{"formula": "Cd₂MgO₄Zn", "sg": "P4̄m2", "case": "(1+1) SL", "xc": "PBEsol", "elastic stiffness c33 [GPa]": 140.7, "elastic stiffness c44 [GPa]": 40.77, "νH": 0.393, "polycrystalline longitudinal sound velocity [km s⁻¹]": 5.187, "polycrystalline transverse sound velocity [km s⁻¹]": 2.174, "elastic Debye temperature θD [K]": 305.1}
{"formula": "BrNTh", "sg": "P4/nmm", "xc": "PBEsol", "remark": "doubtful: it relaxed to a cell whose proportions differ from the given one's by over 8%", "elastic stiffness c33 [GPa]": 41.24, "elastic stiffness c44 [GPa]": 36.21, "νH": 0.228, "polycrystalline longitudinal sound velocity [km s⁻¹]": 3.572, "polycrystalline transverse sound velocity [km s⁻¹]": 2.121, "elastic Debye temperature θD [K]": 255.2}
{"formula": "WMoSe2S2", "sg": "P-6m2", "case": "4 + 4 superlattice", "xc": "GFN1-xTB (tight binding)", "elastic stiffness c33 [GPa]": 82.03, "elastic stiffness c44 [GPa]": 10.85, "νH": 0.259}
{"formula": "IPTi₂", "sg": "P6̄m2", "xc": "PBE", "elastic stiffness c33 [GPa]": 170.3, "elastic stiffness c44 [GPa]": 62.97, "maximum zone-centre vibrational frequency of the computational cell [cm^-1]": 343.1, "νH": 0.238, "polycrystalline longitudinal sound velocity [km s⁻¹]": 5.239, "polycrystalline transverse sound velocity [km s⁻¹]": 3.073}
{"formula": "PdPtAu2", "sg": "P-6m2", "case": "1 + 1 superlattice", "xc": "LDA", "elastic stiffness c33 [GPa]": 321.7, "elastic stiffness c44 [GPa]": 31.25}
{"formula": "CdHgTe₄Zn₂", "sg": "P3m1", "case": "(1+1) SL", "xc": "LDA", "elastic stiffness c33 [GPa]": 94.30, "elastic stiffness c44 [GPa]": 15.98}
{"formula": "alpha-Si₂W", "expt.": "C33 = 552.3 GPa, C44 = 211.6 GPa, Poisson's ratio = 0.15 (single crystal, ultrasonic pulse echo at room temperature), Debye temperature = 625 K (single crystal, from elastic constants, from pulse-echo elastic constants at room temperature)", "xc": "PBE", "elastic stiffness c33 [GPa]": 530.3, "elastic stiffness c44 [GPa]": 199.6, "νH": 0.163, "polycrystalline longitudinal sound velocity [km s⁻¹]": 6.969, "polycrystalline transverse sound velocity [km s⁻¹]": 4.424, "elastic Debye temperature θD [K]": 605.8}
{"formula": "Ag₂Th", "sg": "P6/mmm", "xc": "r2SCAN", "elastic stiffness c33 [GPa]": 115.1, "elastic stiffness c44 [GPa]": 31.90, "νH": 0.319, "polycrystalline longitudinal sound velocity [km s⁻¹]": 3.584, "polycrystalline transverse sound velocity [km s⁻¹]": 1.848, "elastic Debye temperature θD [K]": 217.0}